With r2SCAN+D3(BJ), we obtain for Ag3Hg3ScZr in Pm, No. 6 a density of states within about 0.4 eV of the Fermi level of 0.570 states/eV per atom.
Calculations on Ga substituting for Si (GaSi) (site 3 of 4) in PdPt3Si4 in Pm, No. 6 (1/16 substitution) with PBE yield a density of states within about 0.4 eV of the Fermi level of 0.246 states/eV per atom.
Calculations on Nb substituting for Al (NbAl) in B2 AlRu (25% Nb doping) with rev-vdW-DF2 yield a density of states within about 0.4 eV of the Fermi level of 0.534 states/eV per atom.
Calculations on a neutral Ce vacancy (VCe) in Ce in Fm-3m, No. 225 (periodic cell with 27 atoms) with PBEsol yield a density of states within about 0.4 eV of the Fermi level of 2.863 states/eV per atom.
Calculations on C2TaZr in R-3m, No. 166 with r²SCAN yield a density of states within about 0.4 eV of the Fermi level of 0.261 states/eV per atom.
With PBE, we obtain for Co2ScTa in P4/mmm, No. 123 a density of states within about 0.4 eV of the Fermi level of 0.817 states/eV per atom, a spin polarisation near the Fermi level of 22.86 % and a largest spin moment on one atom of 1.035 μB.
With PBEsol, we obtain for a neutral Mg vacancy defect (VMg) in MgY2 in R32, No. 155 (periodic cell with 24 atoms) a density of states within about 0.4 eV of the Fermi level of 1.327 states/eV per atom.
Calculations on Pt substituting for Ni (PtNi) in GeNiPdSi in Pmc21, No. 26 (1/8 substitution) with r²SCAN yield a density of states within about 0.4 eV of the Fermi level of 0.270 states/eV per atom.
Calculations on In substituting for Si (InSi) in hexagonal Si2Y (1/16 substitution) with AM05 yield a density of states within about 0.4 eV of the Fermi level of 0.491 states/eV per atom.
With r²SCAN, we obtain for FeLiP in P4/nmm, No. 129 a density of states within about 0.4 eV of the Fermi level of 0.541 states/eV per atom.
Calculations on P substituting for C (P_C) (site 1 of 3) in C5Ta4V in R-3m, No. 166 (20% P doping) with optB88-vdW yield a density of states within about 0.4 eV of the Fermi level of 0.541 states/eV per atom.
With PBE, we obtain for C3Hf4N3Ti2 in C2/m, No. 12 a density of states within about 0.4 eV of the Fermi level of 0.265 states/eV per atom.
Calculations on a neutral I vacancy in LaIBr in P-6m2 (24-atom cell) with PBE+D3(BJ) (remark: doubtful) yield a density of states within about 0.4 eV of the Fermi level of 0.891 states/eV per atom.
With revTPSS, we obtain for a neutral Al-on-W antisite defect (AlW) in Al5W in P6322, No. 182 (periodic cell with 36 atoms) a density of states within about 0.4 eV of the Fermi level of 0.290 states/eV per atom.
With PBEsol, we obtain for a neutral Si vacancy defect (VSi) in MnP-type PdSi in Pnma, No. 62 (periodic cell with 32 atoms) a density of states within about 0.4 eV of the Fermi level of 0.251 states/eV per atom.
Calculations on P substituting for N (PN) (next to 1 Mo and 3 W) in MoN2W in P3m1, No. 156 (1/18 substitution) with r2SCAN+SOC yield a density of states within about 0.4 eV of the Fermi level of 0.611 states/eV per atom.
Calculations on a neutral Ta vacancy defect (VTa) in C4Ta3Zr in Pm-3m, No. 221 (periodic cell with 32 atoms) with AM05 yield a density of states within about 0.4 eV of the Fermi level of 0.259 states/eV per atom.
Calculations on CGe2Si in P-4m2, No. 115 with rev-vdW-DF2 yield a density of states within about 0.4 eV of the Fermi level of 0.070 states/eV per atom.
With PBE, we obtain for In substituting for Si in a sheet of SiTe2 (14.3% In) a density of states within about 0.4 eV of the Fermi level of 0.488 states/eV per atom.
Calculations on a neutral native O interstitial (O_i) in CHf2O in R-3m, No. 166 (periodic cell with 28 atoms) with PBEsol yield a density of states within about 0.4 eV of the Fermi level of 0.228 states/eV per atom.
Calculations on LiMnAs in P4/nmm with revPBE (remark: not the ground state) yield a density of states within about 0.4 eV of the Fermi level of 0.611 states/eV per atom, a spin polarisation near the Fermi level of -25.72 % and a largest spin moment on one atom of 1.734 μB. As measured, LiMnAs (tetragonal, antiferromagnetic, P4/nmm) has an ordered moment of 3.72 μB (for Mn, 1.6 K, neutron powder diffraction).
With PBEsol, we obtain for a neutral Be vacancy defect (Va_Be) in Be4TiV in F-43m, No. 216 (periodic cell with 24 atoms) a density of states within about 0.4 eV of the Fermi level of 0.671 states/eV per atom, a spin polarisation near the Fermi level of -24.28 %, a net spin moment of the cell of 8.997 μB and a largest spin moment on one atom of 1.450 μB.
Calculations on AlCoRhTi in P4mm, No. 99 with SCAN yield a density of states within about 0.4 eV of the Fermi level of 0.645 states/eV per atom.
Calculations on C15 Mo2Zr with LDA yield a density of states within about 0.4 eV of the Fermi level of 0.648 states/eV per atom.
Calculations on F substituting for B (FB) (site 2 of 2) in B6Cr2Th in Immm, No. 71 (8.33% F doping) with r2SCAN+rVV10 yield a density of states within about 0.4 eV of the Fermi level of 0.422 states/eV per atom.
Calculations on Sn substituting for Sb (next to 1 Cd and 3 In) in SrInCdSb2 in P3m1 (8.33% Sn) with r²SCAN yield a density of states within about 0.4 eV of the Fermi level of 0.258 states/eV per atom.
With PBE, we obtain for WCrP2 in P3m1 a density of states within about 0.4 eV of the Fermi level of 0.564 states/eV per atom.
With PBE, we obtain for Hf substituting for Ta (HfTa) in NbP2Ta in P-6m2, No. 187 (1/9 substitution) a density of states within about 0.4 eV of the Fermi level of 0.300 states/eV per atom.
With LDA, we obtain for Te substituting for Cl (TeCl) in AsClTa in P-6m2, No. 187 (1/8 substitution) a density of states within about 0.4 eV of the Fermi level of 0.468 states/eV per atom.
With r²SCAN, we obtain for AgSe3 in Im-3m, No. 229 (remark: doubtful) a density of states within about 0.4 eV of the Fermi level of 0.502 states/eV per atom.
Calculations on a neutral Hf-on-Ti antisite defect (HfTi) (site 1 of 2) in HfO8Ti2W in Cmm2, No. 35 (periodic cell with 24 atoms) with optB88-vdW yield a density of states within about 0.4 eV of the Fermi level of 0.395 states/eV per atom, a spin polarisation near the Fermi level of 31.47 %, a net spin moment of the cell of 1.894 μB and a largest spin moment on one atom of 0.555 μB.
With r²SCAN, we obtain for LiFeSTe in P3m1 a density of states within about 0.4 eV of the Fermi level of 0.620 states/eV per atom.